With HSE06, we obtain for 2H-ZnS a calculated energy band gap of 3.54 eV. Experimentally, it has a band gap of 3.91 eV (2H, 2 K, gap at Gamma). Calculations on ZrZnP (#189) (+1.2% uniaxial strain along [0001]) with PET-MAD-S 1.6 (machine-learned potential) yield a cell volume per atom of 16.0 A^3/atom. Calculations on Ru2GeSi (#4) (-0.75% uniaxial strain along [010]) with GGA-PBE yield a cell length a of 4.820 Å, a unit-cell parameter b of 4.780 Å, a unit-cell parameter c of 4.839 Å, a theoretical density of 9.023 g/cm3, a mean nearest-neighbor separation of 2.426 Å and a shortest Ru–neighbor distance in the first coordination shell of 2.409 Å. Calculations on InB5N3As3 (#8) with vdW-DF-cx (remark: doubtful: it includes the strain energy of another functional's geometry) yield a formation energy from the elements of -0.28 eV per atom. With GW (G₀W₀@PBE), we obtain for Ge4SSe3 (Pm) (+0.5% biaxial strain in the (001) plane) a calculated energy band gap of 1.16 eV. In the lab, GeS0.25Se0.75 (alloy, Pnma) shows a band gap of 1.27 eV (nanostructure, diffuse reflectance). Calculations on TaP (#194) (at 2.5 GPa) with GGA-PBE yield a lowest optical phonon frequency at Γ (imaginary shown as negative) of 145.7 cm-1. With LDA, we obtain for GaAlPSb (#156) a lowest optical phonon frequency at Γ (imaginary shown as negative) of 64.77 cm-1. Calculations on Hf3SiO8 (#12) (-1% biaxial strain in the (010) plane) with GGA-PBE yield an orientationally averaged effective hole mass (harmonic average) of 2.384 m_0, an energy relative to the unstrained structure of 2.911 meV per atom and a mean in-plane normal stress in the tension-positive convention of -3.833 GPa. With PW91, we obtain for CoO (P42/mmc) a density of states within about 0.2 eV of the Fermi energy of 1.183 states/eV per atom, a mean magnitude of the group velocity on the Fermi surface of 1.509 10⁵ m/s, a DOS spin polarization near EF of -65.39 % and a maximum atom-resolved spin moment of 0.377 μB. Experiment gives CoO (rock salt, Fm-3m) an ordered moment of 3.8 μB (for Co). With GGA-PBE, we obtain for Ti2V2Si3Ge (#6) a cell volume per atom of 14.4 A^3/atom. Calculations on Tl2SnCl6 (#225) (-3.6% biaxial strain in the (001) plane, other dimensions held) with GGA-PBEsol yield a calculated smallest direct gap of 2.027 eV. Calculations on monoclinic InSe (#12) with LDA yield an isotropic shear modulus μ (Hill approximation) of 18.26 GPa, a polycrystalline Young's modulus (Hill) of 46.47 GPa and a Poisson's ratio (Hill) of 0.272. With PBE0, we obtain for MgTe (P63mc) a calculated smallest direct gap of 3.944 eV. Experimentally, MgTe (F-43m) has a band gap of 3.6 eV. Calculations on PdNiGe2 (#31) with PW91 yield a calculated energy band gap of 0.00 eV. With LDA, we obtain for Al2BiSe4 (P4/nnc) a formation energy from the elements of -0.72 eV per atom. With LDA, we obtain for AgCu2Sn (#187) (+0.8% biaxial strain in the (0001) plane) a cell volume per atom of 17.1 A^3/atom. With PBE+D3(BJ), we obtain for ZrCl4 (#13) (-4.5% uniaxial strain along [010], other dimensions held) (remark: without LO-TO splitting) a highest optical phonon frequency at Γ of 398 cm-1. Calculations on NaNbO2 (#164) with GGA-PBE yield a cell volume per atom of 11.8 A^3/atom. As measured, NaNbO2 (P63/mmc) has a volume of 11.01 Å³/atom (diffraction). Calculations on a sheet of SnBiSbTe4 (+3% uniaxial strain in its plane, at right angles to a shortest lattice vector) with GGA-PBE yield an electron affinity of 4.55 eV. Calculations on Tl3AlGa2S3Se3 (#8) with LDA yield a cell volume per atom of 24.7 A^3/atom. With GGA-PBEsol, we obtain for Na2PtGeO4 (#164) a formation energy from the elements of -0.87 eV per atom. With PBE+D3, we obtain for GaAl2N3 (#36) a calculated smallest direct gap of 3.527 eV. In the lab, GaAl2N3 (alloy, P63mc) shows a band gap of 4.87 eV (film, optical transmittance and reflectance). Calculations on VMo3N4 (#164) (+2% biaxial strain in the (0001) plane, other dimensions held) with PET-OMat-S (machine-learned potential) yield an energy relative to the unstrained structure of 18.48 meV per atom and a mean in-plane normal stress in the tension-positive convention of 14.45 GPa. Calculations on Mg4GeSiO8 (#156) with SevenNet-l3i5 (machine-learned potential) yield a bulk modulus B of 112 GPa.